* GeSn2 (P3m1), +4.5% uniaxial strain along [0001]: GFN1-xTB (tight binding) atomic volume 30.8 Å^3/atom
* Pd2CuSn4 (R-3m), at 4 GPa: PBEsol atomic volume 19.7 Å^3/atom
* Mo2TiS3Se3 (R3): r²SCAN+rVV10 atomic volume 19.4 Å^3/atom
* chalcopyrite silver gallium sulfide (I-42d), +2.4% uniaxial strain along [110]: r²SCAN atomic volume 21.6 Å^3/atom; vs observed: unstrained AgGaS2 (I-42d): volume 21.15 Å³/atom (diffraction)
* Ag2LaInSi (I4mm): optB88-vdW atomic volume 22.4 Å^3/atom
* Rh2ZnIn (P4/mmm): BEEF-vdW atomic volume 15.6 Å^3/atom
* TaIrSi (F-43m), -0.75% biaxial strain in the (001) plane: BLYP atomic volume 18.1 Å^3/atom; vs observed: unstrained TaIrSi (Pnma): volume 14.64 Å³/atom (diffraction)
* NbMoSi4 (C2/m), at 4.5 GPa: r²SCAN+D3(BJ) atomic volume 13.5 Å^3/atom
* Ir2Ni (P-3m1): LDA atomic volume 12.9 Å^3/atom
* ordered MgS0.4Te0.6 (I-4m2): vdW-DF-C09 atomic volume 29.0 Å^3/atom
* TlMgScI2Br4 (C2): LDA (remark: doubtful: it relaxed to a cell whose proportions differ from the given one's by over 8%) atomic volume 31.1 Å^3/atom
* ZrAlB4 (Pmmm), 1 + 1 superlattice: MS-PBEl atomic volume 9.5 Å^3/atom
* Au2AgGa2 (P-3m1): LDA atomic volume 17.8 Å^3/atom
* MgGa2SiN4 (I-42m): PBEsol atomic volume 11.0 Å^3/atom
* Sn3SiS4Te4 (P1): r²SCAN+D3(BJ) atomic volume 32.4 Å^3/atom
* IrCu8 (I4/mmm), +1.5% uniaxial strain along [110]: PET-MAD-S 1.6 (machine-learned potential) atomic volume 11.9 Å^3/atom